Calculated properties

Calculations on a freestanding sheet of HfSe₆VZr with GGA-PBEsol yield a net spin moment of 0.13 Bohr magnetons per atom.
With DFT-LDA, we obtain for a vanadium atom occupying a chromium lattice site (6-fold site) in monoclinic dichromium pentafluoride (space group C2/c) (1 in 8) a substitutional energy of -1.04 eV.
With SevenNet-0 (machine-learned potential), we obtain for the (010) surface of BaSrF2I2 (space group P21/m) (4.6 Å film) a surface energy per unit area of 0.22 J/m^2.
With MACE-MPA-0 (machine-learned potential), we obtain for the (100) surface of rutile TiO2 (space group P42/mnm) (9.2 Å film) a surface energy per unit area of 0.56 J/m^2. In experiments on TiO2 (rutile, P42/mnm), the mean surface energy is 2.2 J/m² (calorimetry).
Calculations on the (0001) surface of SnO2 (space group P3221) (10.4 Å film) with HSE06 hybrid DFT yield a calculated band gap E_g of 3.32 eV. Experiment gives bulk SnO2 (phase not stated) a band gap of 3.6 eV (macroscopic bulk).
With GGA-PBE, we obtain for a chlorine atom occupying a tellurium lattice site in hexagonal HfS₂Te₂W (space group P6̄m2) (1 in 8) a D(E) averaged from about 0.4 eV below to about 0.4 eV above E_F of 0.383 states/eV per atom.
With GGA-PBEsol, we obtain for a slab model of the (112̄0) surface of AsGa₂N (about 7 Å thick (on the ordered crystal's own axes), with P for the outermost As) a mean nearest-neighbour (NN) spacing of 2.019 Å, a thickness between the outermost atoms of 6.348 Å and a distance from a substituted site to the nearest host atom in the film of 2.280 Å.
Calculations on the neutral nitrogen vacancy (site 2 of 8) in monoclinic ordered Si₀.₅Ge₂.₅N₄ (space group Cc) (28-atom cell) with GGA-PBEsol (remark: doubtful) yield a net magnetic moment of the simulation cell (spin only) of 0.500 μB and a maximum spin magnetic moment on a single atom of 0.043 μB.
Calculations on tetragonal ClH₃K₂Na₂ (space group I4/mmm) with MACE-MPA-0 (machine-learned potential) yield a volume per atom of 22.6 A^3/atom.
With DFT-LDA, we obtain for the (112̄0) face of trigonal BInP₂ (space group P3m1) (3.7 Å film) a calculated band gap E_g of 0.84 eV.
Calculations on the (101̄0) face of trigonal Ga₅InN₆ (space group P31m) (4.9 Å film) with GGA-PBEsol yield an ionisation energy of 5.81 eV.
With r²SCAN+rVV10, we obtain for a neutral Si vacancy (site 4 of 5) in Sn3Ge4Si5 (space group P3m1) (36-atom cell, from the pure elements) (remark: doubtful: it includes the strain energy of another functional's geometry) a defect formation enthalpy ΔH_f of 3.24 eV.
With GGA-PBE, we obtain for Ca3MgF8 (space group Immm) a volume per atom of 15.0 A^3/atom.
Calculations on a freestanding sheet of monoclinic Fe₆SSe₅ (space group Pm) (2 layers) with rev-vdW-DF2 (remark: doubtful) yield a cleaving energy of 0.39 J/m^2.
Calculations on B4 magnesium monosulfide with GGA-PBEsol yield a volume per atom of 22.5 A^3/atom. In experiments on MgS (Fm-3m), the volume is 17.61 Å³/atom (diffraction).
Calculations on Pb substituting for Al (next to 1 Ga and 3 Se) in a sheet of Al2InGaTeSe3 (1 in 8) with DFT-LDA (remark: doubtful) yield a workfunction of 5.00 eV.
Calculations on the (110) face of tetragonal ordered Mg₀.₈Zn₀.₂O (space group I4/m) (14.2 Å film) with GGA-PBE yield a calculated minimum direct band gap of 2.858 eV.
With EAM (force field), we obtain for the (111) face of face-centered cubic aluminium (13.8 Å film) a surface energy per unit area of 0.87 J/m^2. Measurements on Al (fcc, Fm-3m) find a mean surface energy of 1.14 J/m².
Calculations on a freestanding sheet of rhombohedral HfO₃Sn (space group R3̄) (2 layers) with r²SCAN+rVV10 yield a cleaving energy of 0.25 J/m^2.
Calculations on Ba substituting for Sr in SrHfP2 (space group R-3m) (1 in 7) with GGA-PBE (remark: doubtful: it includes the strain energy of another functional's geometry) yield a substitutional energy of 0.49 eV.
Calculations on a copper atom occupying a zinc lattice site (site 2 of 4) in monoclinic MgO₃Zn₂ (space group Cm) (1 in 12) with optB88-vdW yield a net magnetic moment of the simulation cell (spin only) of 1 μB and a maximum spin magnetic moment on a single atom of 0.572 μB.
With GGA-PBEsol, we obtain for a bismuth atom occupying a tin lattice site in rock-salt tin monophosphide (space group Fm3̄m) (1 in 16) a substitutional energy of 0.52 eV.
With LAK, we obtain for an arsenic atom occupying a germanium lattice site in orthorhombic platinum digermanide (space group Pnnm) (1 in 16) (remark: doubtful: it includes the strain energy of another functional's geometry) a substitutional energy of -0.24 eV.
Calculations on neutral sulfur on the selenium site (site 1 of 2) in trigonal ordered MoS₀.₅Se₀.₅Te (space group P3m1) (36-atom cell, from the pure elements) with DFT-LDA (remark: doubtful: it includes the strain energy of another functional's geometry) yield a defect formation enthalpy ΔH_f of -0.43 eV.
Calculations on monoclinic N₈Sc₇Y (space group C2/m) with GGA-PBEsol yield a formation energy per atom of -2.05 eV/atom.
Calculations on trigonal MoSSe₃Ta (space group P3m1) with GGA-PBE (remark: doubtful) yield a D(E) averaged from about 0.4 eV below to about 0.4 eV above E_F of 0.373 states/eV per atom.
With GGA-PBEsol, we obtain for an iron atom occupying a cobalt lattice site in hexagonal CoRh (space group P6̄m2) (1 in 18) a D(E) averaged from about 0.4 eV below to about 0.4 eV above E_F of 1.249 states/eV per atom, a near-E_F spin polarization of -4.69 %, a net magnetic moment of the simulation cell (spin only) of 42.32 μB and a maximum spin magnetic moment on a single atom of 2.749 μB.
With DFT-LDA, we obtain for a freestanding sheet of monoclinic ordered Hf₀.₅Zr₀.₅S₁.₂₅Se₀.₇₅ (space group Cm) (2 layers) a calculated minimum direct band gap of 0.425 eV.
Calculations on the (001) face of perovskite strontium tin oxide (space group Pnma) (5.8 Å film) with PBEsol+D3(BJ) (remark: doubtful: it includes the strain energy of another functional's geometry) yield a surface energy per unit area of 1.39 J/m^2.
Calculations on monoclinic Al₃As₂Ga₂InP₄ (space group Cm) with GGA-PBEsol yield a compression modulus of 77 GPa.
With PET-MAD-S 1.6 (machine-learned potential), we obtain for a boron atom occupying a carbon lattice site (next to 3 Si and 1 Sn) in trigonal ordered Ge₀.₅SiSn₀.₅C (space group P3m1) (1 in 8) a substitutional energy of -0.95 eV.
Calculations on the (111) face of cubic disilver oxide (space group Pn3̄m) (5.4 Å film) with PBE+D3(BJ) yield an electron affinity of 4.65 eV.